Calculations on La<sub>2</sub>CCl<sub>2</sub> in P-3m1, no. 164 with PBE yield a computed energy band gap of 0.5 eV. Calculations on ordered W<sub>0.5</sub>Mo<sub>0.5</sub>O<sub>2</sub> in Cmmm, no. 65 with r2SCAN+U yield a net spin moment of 0.7 μB/atom. With r2SCAN+rVV10, we obtain for CsPO2F2 in I41md a net spin moment of 0.0 μB/atom. Calculations on CuMgAs in Cmmm, no. 65 with r2SCAN yield a net spin moment of 0.0 μB/atom. With PBE, we obtain for CaBe2N2 in P-3m1 a density of 3.10 g/cm3, a ΔE vs. competing phases of 86 meV per atom and a cohesive energy of 4.99 eV/atom. With HSE06, we obtain for LaBaH<sub>5</sub> in I4<sub>1</sub>md, no. 109 a computed energy band gap of 2.5 eV. With r2SCAN, we obtain for Sc<sub>7</sub>Lu<sub>2</sub>Cl<sub>11</sub> in Amm2, no. 38 a formation energy per atom of -1.8 eV/atom. Calculations on Lu<sub>2</sub>La<sub>2</sub>TeSe<sub>5</sub> in Cm, no. 8 with optB86b-vdW yield a computed minimum direct band gap of 0.81 eV. Calculations on 1:2 ordered perovskite barium magnesium tantalum oxide with PBE yield a net spin moment of 0.0 μB/atom. Calculations on ordered UAs<sub>0.5</sub>P<sub>0.5</sub> in R-3m, no. 166 with PBE yield a net spin moment of 0.0 μB/atom. With r2SCAN, we obtain for Bi<sub>2</sub>AuI in R-3m, no. 166 (spin polarization neglected) a V/N of 33 Å³/atom. In the lab, La2MgTiO6 (P21/c) shows a volume of 12.10 Å³/atom (diffraction). Calculations on lanthanum magnesium titanate in P2<sub>1</sub>/c, no. 14 with PBE yield a V/N of 13 Å³/atom. Calculations on TiFeRb<sub>2</sub>O<sub>4</sub> in Fddd, no. 70 with r2SCAN+U yield a computed minimum direct band gap of 2.03 eV. Calculations on cesium strontium chloride in Imma, no. 74 with r2SCAN+rVV10 yield a formation energy per atom of -2.7 eV/atom. With PBE0, we obtain for Hf<sub>2</sub>CaSrO<sub>6</sub> in R3, no. 146 a formation energy per atom of -3.4 eV/atom. In the lab, KH2PO4 (Fdd2) shows a volume of 11.85 Å³/atom (diffraction). Calculations on monobasic potassium phosphate in Fdd2, no. 43 with r2SCAN+rVV10 yield a V/N of 12 Å³/atom. With r2SCAN, we obtain for Co<sub>4</sub>Pr<sub>2</sub>Ra<sub>6</sub>O<sub>15</sub> in Cc, no. 9 a V/N of 17 Å³/atom. With r2SCAN, we obtain for Ag<sub>6</sub>GdNaO<sub>8</sub> in Pm-3, no. 200 (remark: the magnetic order is undecided) a site magnetic moment (max.) of 6.90 μB, a saturation magnetic polarisation J<sub>s</sub> of 0.38 T, a Fermi-level spin polarization magnitude of 1 % and a lowest energy among non-FM spin configurations, referenced to FM of 0.0 meV per magnetic atom. With r2SCAN+U, we obtain for Na5V2N2F10 in P-1 a formation energy per atom of -2.7 eV/atom. With r2SCAN, we obtain for Ca<sub>3</sub>Ba<sub>2</sub>Si<sub>7</sub> in P-62m, no. 189 a formation energy per atom of -0.5 eV/atom. Calculations on PbCaTeO<sub>6</sub> in P4<sub>2</sub>nm, no. 102 with r2SCAN yield a V/N of 13 Å³/atom. With r2SCAN+U, we obtain for BaGdMo2O6 in P-1 a net spin moment of 0.6 μB/atom. When CsNiF3 (P63/mmc) is measured, the ordered moment is 2.26 μB (for Ni, neutron diffraction). When CsNiF3 (phase not stated) is measured, the saturation moment per atom is 0.12 μB (4.2 K, not the form ordering near 2.7 K). With r2SCAN+U, we obtain for 9R-caesium nickel fluoride a site magnetic moment (max.) of 1.75 μB, a saturation magnetic polarisation J<sub>s</sub> of 0.00 T and a lowest energy among non-FM spin configurations, referenced to FM of -18 meV per magnetic atom. Calculations on B2 TiCo in Pm-3m with r2SCAN yield a site magnetic moment (max.) of 1.40 μB, a saturation magnetic polarisation J<sub>s</sub> of 0.39 T, a Fermi-level spin polarization magnitude of 66 % and a lowest energy among non-FM spin configurations, referenced to FM of 84 meV per magnetic atom. Calculations on Hf<sub>4</sub>CaO<sub>9</sub> in I-4, no. 82 with r2SCAN yield a V/N of 12 Å³/atom. Calculations on Fe<sub>5</sub>GeB<sub>2</sub> in I4/mcm, no. 140 with r2SCAN yield a density of 7.55 g/cm3, a ΔE vs. competing phases of 37 meV per atom, a cohesive energy of 5.11 eV/atom and a density of states at the Fermi level of 0.47 per eV per atom. Calculations on TaGdC<sub>2</sub> in R-3m, no. 166 with r2SCAN yield a formation energy per atom of -0.5 eV/atom. With r2SCAN, we obtain for AgLaAs<sub>2</sub> in P4/nmm, no. 129 a formation energy per atom of -0.9 eV/atom. In the lab, KAgF3 (Pnma) shows a volume of 16.09 Å³/atom (293 K, diffraction). Calculations on potassium silver trifluoride in Pnma, no. 62 with r2SCAN yield a V/N of 16 Å³/atom. With r2SCAN, we obtain for SnMgK<sub>2</sub> in Cmcm, no. 63 (spin polarization neglected) a formation energy per atom of -0.2 eV/atom. With HSE06, we obtain for ordered GeSe<sub>0.5</sub>S<sub>1.5</sub> in Pc, no. 7 a computed minimum direct band gap of 3.28 eV. With r2SCAN, we obtain for Co2SnS4 in I-42m a computed energy band gap of 1.3 eV.